Within MACE-MPA-0 (machine-learned potential), tetragonal CdPb4S3Se2 (I4mm) (+2.25% biaxial strain in the (110) plane) (remark: without LO-TO splitting) is found to have an ω_max(Γ) of 218 cm⁻¹.
hexagonal Cu3Ta4 (P6/mmm) was studied in GGA-PBEsol, where its compression modulus equals 204 GPa.
rhombohedral BiMgCaI (R-3m) was studied in HSE06+D3, where its mass density equals 4.794 g/cm3, its ⟨dNN⟩ equals 3.024 Å, its lattice constant a equals 4.671 Å, its unit-cell edge length c equals 44.02 Å and its mean Bi-site bond distance (CN = 7) equals 3.069 Å.
Within HSE, orthorhombic TaLuN2O (Pmc2_1) (remark: without LO-TO splitting) is found to have an ω_max(Γ) of 949 cm⁻¹.
Within HSE, monoclinic AlGaIn2As3P (Cm) (-2% biaxial strain in the (001) plane) is found to have a lattice constant a of 13.41 Å, a cell length b of 4.045 Å, a unit-cell edge length c of 7.248 Å, a mass density of 4.976 g/cm3, a ⟨dNN⟩ of 2.445 Å and a distance from indium to the closest atom in its first coordination shell of 2.524 Å.
orthorhombic Al2GaCo (Cmcm) was studied in GGA-PBEsol, where its electron-phonon resistivity at 300 K equals 19.4 μΩ-cm.
Within r²SCAN, cubic TiZrRa2O6 (Fm-3m) (remark: doubtful: the cell and its end members may not have kept one structure) is found to have a mixing enthalpy with respect to Pm-3m RaTiO3 and Pm-3m RaZrO3 of -5.462 meV atom⁻¹.
Within GGA-PBEsol, AgAu2PSe4 (I222) (at 1.5 GPa) is found to have a volume of 21.9 Å3/atom.
Within r2SCAN+rVV10, tetragonal NiTiSi4 (P4/mmm) is found to have a N(E) within ~0.2 eV of EF of 0.351 states/eV per atom, a Drude plasma energy ħω_p averaged over directions of 3.966 eV, an intraband plasma frequency ωp (E ∥ ab) of 3.874 eV, an intraband plasma energy for polarisation parallel to the c axis of 4.145 eV, a direction-averaged ρλ of 16.43 10⁻¹⁶ Ω m² and a ρ0λ within the basal plane of 17.95 10⁻¹⁶ Ω m².
monoclinic Cs4TeSeS4 (Cm) was studied in PET-OMat-S (machine-learned potential), where its Debye temperature from elastic constants equals 119.3 K.
tetragonal MoNb2 (P4/mmm) was studied in r²SCAN, where its calculated band gap equals 0.00 eV.
orthorhombic SnCuBa (Imm2) was studied in PET-OMat-S (machine-learned potential), where its lowest optical phonon frequency at Γ (imaginary shown as negative) equals 60.50 cm⁻¹.
Within SevenNet-0 (machine-learned potential), tetragonal PtFe (P4/nmm) (remark: doubtful: it relaxed to a cell whose proportions differ from the given one's by over 8%) is found to have an E_f of -0.15 eV atom⁻¹. In the lab, PtFe (P4/mmm) shows a formation enthalpy of -45.9 kJ/mol (give or take 0.02).
Within Stillinger-Weber (force field), cubic Hg3CdS4 (P-43m) is found to have a mixing enthalpy with respect to F-43m CdS and F-43m HgS of 0.033 meV atom⁻¹.
Within GGA-PBEsol, Cs2AuCl (Cmcm) (+2.4% biaxial strain in the (001) plane, other dimensions held) is found to have a total energy per atom referenced to zero strain of 4.012 meV atom⁻¹ and a mean in-plane stress (negative in compression) of 0.633 GPa.
Within MS1, CaZnSi2N4 (I-4) (remark: doubtful) is found to have a harmonic mean of the directional hole effective masses of 3.394 m_e.